Calculated properties

Formula	Symmetry	Functional	Phonon-limited resistivity at 300 K [μΩ cm]	experimental value
Pt<sub>2</sub>Ge	No. 139	PBEsol + spin-orbit coupling	7.0	-
GaCu<sub>2</sub>Ca<sub>5</sub>	No. 140	r²SCAN	58.0	-
AlGa<sub>3</sub>Pd<sub>4</sub>Sr<sub>2</sub>	No. 115	r²SCAN	29.0	-
YScAu4	P4/mmm	PBEsol + spin-orbit coupling	13.0	-
PdCoO<sub>2</sub> delafossite	-	r²SCAN	5.2	resistivity = 2.6 μΩ cm (delafossite, in the basal plane, 300 K, transport)
PdTeI	P42/mmc	r²SCAN	69.0	-
YPd2Sn	Fm-3m	r²SCAN	100.0	resistivity = 70.45 μΩ cm (polycrystal, 300 K, ac van der Pauw four-probe)
1T-NiTe<sub>2</sub>	-	PBEsol + spin-orbit coupling	19.0	-
ErSi	No. 63	r²SCAN	22.0	-
Al<sub>2</sub>BaSi<sub>2</sub>	No. 63	r²SCAN	61.0	-
PbCuSm	No. 186	r²SCAN	35.0	-
Ir<sub>7</sub>Mg<sub>4</sub>As<sub>6</sub>	No. 229	r²SCAN	100.0	-
BaSr2Al2Sn2	Immm	PBEsol + spin-orbit coupling	64.0	-
orthorhombic CuS	-	r²SCAN	31.0	-
In<sub>12</sub>RhLa<sub>4</sub>	No. 229	r²SCAN	30.0	-
Ta<sub>4</sub>C<sub>3</sub>	No. 160	r²SCAN	64.0	TaC0.75 (alloy, γ, Fm-3m): resistivity = 110.8 μΩ cm